Simulation summary

formula  space group  theory  remark  result  experiment
Cu2SiTe3  Cc, no. 9  HSE  -  theoretical density 5.672 g/cm3; avg. NN distance rNN 2.536 angstrom; unit cell dimension a 7.246 angstrom; lattice constant b 12.68 angstrom; unit-cell parameter c 7.234 angstrom; lattice parameter β (conventional cell) 108.6 deg  Cu2SiTe3 (phase not stated): density 5.47 g/cm³
indium thallium aluminum phosphide In2Tl2Al3P7  R3m, no. 160  r²SCAN  -  theoretical density 4.660 g/cm3; avg. NN distance rNN 2.457 angstrom; unit cell dimension a 4.062 angstrom; unit-cell parameter c 70.04 angstrom; average of the 4 shortest interatomic distances from the P site 2.494 angstrom  -
Hf3VS4Se4  P-3m1, no. 164  r2SCAN+D3(BJ)  -  theoretical density 6.322 g/cm3; avg. NN distance rNN 2.560 angstrom; unit cell dimension a 3.610 angstrom; unit-cell parameter c 23.98 angstrom; average of the 6 shortest interatomic distances from the V site 2.540 angstrom  -
InBi  P-6m2  r²SCAN  -  theoretical density 9.030 g/cm3  -
PuIn2  P6/mmm  GGA-PBEsol  not the ground state  theoretical density 10.86 g/cm3; avg. NN distance rNN 3.035 angstrom; unit cell dimension a 5.116 angstrom; average of the 3 shortest interatomic distances from the In site 2.954 angstrom  -
U3Si  Pm-3m  GGA-PBEsol  -  theoretical density 16.69 g/cm3; avg. NN distance rNN 2.967 angstrom; unit cell dimension a 4.195 angstrom; shortest distance between uranium and a neighbouring atom 2.967 angstrom  a = 4.346 Å (diffraction); U3Si (I4/mcm): density 15.6 g/cm³
scandium bismuth sulfide Sc3BiS2  Immm, no. 71  r²SCAN  -  theoretical density 5.401 g/cm3; avg. NN distance rNN 2.642 angstrom; unit cell dimension a 3.850 angstrom; lattice constant b 5.597 angstrom; unit-cell parameter c 11.64 angstrom; average of the 6 shortest interatomic distances from the S site 2.701 angstrom  -
Co-Pt-Pd compound Co3Pt2Pd5  P4/mmm, no. 123  GGA-PBEsol  -  theoretical density 13.48 g/cm3; avg. NN distance rNN 2.603 angstrom; unit cell dimension a 2.683 angstrom; unit-cell parameter c 18.81 angstrom; average of the 12 shortest interatomic distances from the Co site 2.622 angstrom  -
Sn4Zn4S7Se  P3m1, no. 156  r2SCAN+rVV10  -  theoretical density 4.181 g/cm3; avg. NN distance rNN 2.454 angstrom; unit cell dimension a 3.791 angstrom; unit-cell parameter c 33.18 angstrom; average of the 3 shortest interatomic distances from the Sn site 2.638 angstrom  -
SnC  P63mc  GGA-PBEsol  -  theoretical density 6.817 g/cm3; avg. NN distance rNN 2.178 angstrom; unit cell dimension a 3.556 angstrom; unit-cell parameter c 11.63 angstrom; shortest distance between tin and a neighbouring atom 2.177 angstrom  -
cobalt silver antimonide CoAgSb6  R-3, no. 148  GGA-PBEsol  -  theoretical density 7.821 g/cm3; avg. NN distance rNN 2.540 angstrom; unit cell dimension a 6.398 angstrom; unit-cell parameter c 16.13 angstrom; mean first-shell distance at the Sb site 2.502 angstrom  -
PInO3  Pnma, no. 62  r²SCAN  -  theoretical density 5.309 g/cm3; avg. NN distance rNN 1.727 angstrom; unit cell dimension a 6.340 angstrom; lattice constant b 7.793 angstrom; unit-cell parameter c 4.907 angstrom; average of the 8 shortest interatomic distances from the P site 2.532 angstrom  -
Ag2C2N2TeSe  P3m1, no. 156  r²SCAN  -  theoretical density 3.574 g/cm3; avg. NN distance rNN 1.624 angstrom; unit cell dimension a 4.621 angstrom; unit-cell parameter c 23.84 angstrom; mean first-shell distance at the Ag site 2.239 angstrom  -
Sn2TiGe3Se12  P1, no. 1  r²SCAN  -  theoretical density 4.532 g/cm3; avg. NN distance rNN 2.389 angstrom; unit cell dimension a 6.308 angstrom; lattice constant b 9.636 angstrom; unit-cell parameter c 9.647 angstrom; average of the 4 shortest interatomic distances from the Ti site 2.406 angstrom  -
CFN  Pmmn, no. 59  rVV10  -  theoretical density 1.477 g/cm3; avg. NN distance rNN 1.200 angstrom; lattice constant b 4.436 angstrom; unit-cell parameter c 5.348 angstrom; mean first-shell distance at the F site 1.268 angstrom  -
MgSn2Se2Te  Fmm2  GGA-PBEsol  -  theoretical density 5.782 g/cm3; avg. NN distance rNN 2.888 angstrom; unit cell dimension a 5.940 angstrom; lattice constant b 17.82 angstrom; unit-cell parameter c 5.939 angstrom; average of the 6 shortest interatomic distances from the Mg site 2.916 angstrom  -
Ge2H6O2Se  Cmcm  HSE06+D3  -  theoretical density 2.762 g/cm3; avg. NN distance rNN 1.550 angstrom; unit cell dimension a 7.628 angstrom; lattice constant b 9.518 angstrom; unit-cell parameter c 8.687 angstrom; average of the 2 shortest interatomic distances from the Se site 1.648 angstrom  -
MnSiAl2  I4/mmm, no. 139  GGA-PBEsol  -  theoretical density 4.266 g/cm3; avg. NN distance rNN 2.614 angstrom; unit cell dimension a 3.696 angstrom; unit-cell parameter c 7.806 angstrom; average of the 12 shortest interatomic distances from the Si site 2.663 angstrom  -
CuMg2GaTe4  I-42m  r²SCAN  -  theoretical density 4.716 g/cm3; avg. NN distance rNN 2.662 angstrom; unit cell dimension a 6.225 angstrom; unit-cell parameter c 12.58 angstrom; average of the 4 shortest interatomic distances from the Mg site 2.777 angstrom  -
CrSiS3  R-3, no. 148  r2SCAN+rVV10  not the ground state  theoretical density 3.100 g/cm3; avg. NN distance rNN 2.206 angstrom; unit cell dimension a 5.921 angstrom; unit-cell parameter c 18.66 angstrom; average of the 3 shortest interatomic distances from the S site 2.349 angstrom  -
BaLuFe4O7  I-4  GGA-PBEsol  -  theoretical density 6.292 g/cm3; avg. NN distance rNN 2.012 angstrom; unit cell dimension a 6.163 angstrom; unit-cell parameter c 9.000 angstrom; average of the 6 shortest interatomic distances from the Lu site 2.189 angstrom  -
Na2InBS4  I-4  HSE  -  theoretical density 2.891 g/cm3; avg. NN distance rNN 2.217 angstrom; unit cell dimension a 6.192 angstrom; unit-cell parameter c 8.984 angstrom; average of the 4 shortest interatomic distances from the Na site 2.795 angstrom  -
Ge2STe  Pmc21  GGA-PBEsol  -  theoretical density 5.448 g/cm3; avg. NN distance rNN 2.524 angstrom; unit cell dimension a 3.882 angstrom; lattice constant b 5.859 angstrom; unit-cell parameter c 8.171 angstrom; mean first-shell distance at the Ge site 2.855 angstrom  -
magnesium cadmium mercury selenide MgCd2Hg2Se5  C222_1, no. 20  HSE  -  theoretical density 6.062 g/cm3; avg. NN distance rNN 2.638 angstrom; unit cell dimension a 6.124 angstrom; lattice constant b 30.56 angstrom; unit-cell parameter c 6.120 angstrom  -
In2GaAlAs4  P3m1  GGA-PBEsol  -  theoretical density 5.099 g/cm3; avg. NN distance rNN 2.518 angstrom; unit cell dimension a 4.147 angstrom; unit-cell parameter c 13.69 angstrom; average of the 4 shortest interatomic distances from the As site 2.550 angstrom  -
VCrMo2C2N2  P-3m1, no. 164  r²SCAN  -  theoretical density 7.688 g/cm3; avg. NN distance rNN 2.091 angstrom; unit cell dimension a 2.806 angstrom; unit-cell parameter c 21.98 angstrom; average of the 6 shortest interatomic distances from the V site 2.091 angstrom  -
xenon  Im-3m, no. 229  HSE06+D3  -  theoretical density 3.002 g/cm3; avg. NN distance rNN 4.552 angstrom; unit cell dimension a 5.257 angstrom; average of the 8 shortest interatomic distances from the Xe site 4.552 angstrom  Xe (solid, Fm-3m): density 3.6 g/cm³
titanium copper phosphide Ti6CuP2  P-62m, no. 189  GGA-PBEsol  -  theoretical density 5.224 g/cm3; avg. NN distance rNN 2.513 angstrom; unit cell dimension a 6.726 angstrom; unit-cell parameter c 3.348 angstrom; mean first-shell distance at the Ti site 2.780 angstrom  -
KLaSn2O6  P4/mmm  r²SCAN  -  theoretical density 6.325 g/cm3; avg. NN distance rNN 2.186 angstrom; unit cell dimension a 4.054 angstrom; unit-cell parameter c 8.168 angstrom; average of the 6 shortest interatomic distances from the Sn site 2.046 angstrom  -
CaCuBi  P63mc  GGA-PBEsol  -  theoretical density 7.542 g/cm3; avg. NN distance rNN 2.820 angstrom; unit cell dimension a 4.592 angstrom; unit-cell parameter c 7.539 angstrom; shortest distance between bismuth and a neighbouring atom 2.739 angstrom  -
palladium copper boride Pd6Cu2B  Fm-3m, no. 225  r²SCAN  -  theoretical density 10.34 g/cm3; avg. NN distance rNN 2.204 angstrom; unit cell dimension a 7.930 angstrom; average of the 12 shortest interatomic distances from the Cu site 2.804 angstrom  -
Co-Mn-Pd compound Co2MnPd  P4/nmm, no. 129  GGA-PBEsol  -  theoretical density 9.828 g/cm3; avg. NN distance rNN 2.435 angstrom; unit cell dimension a 2.784 angstrom; unit-cell parameter c 12.17 angstrom; average of the 12 shortest interatomic distances from the Mn site 2.526 angstrom  -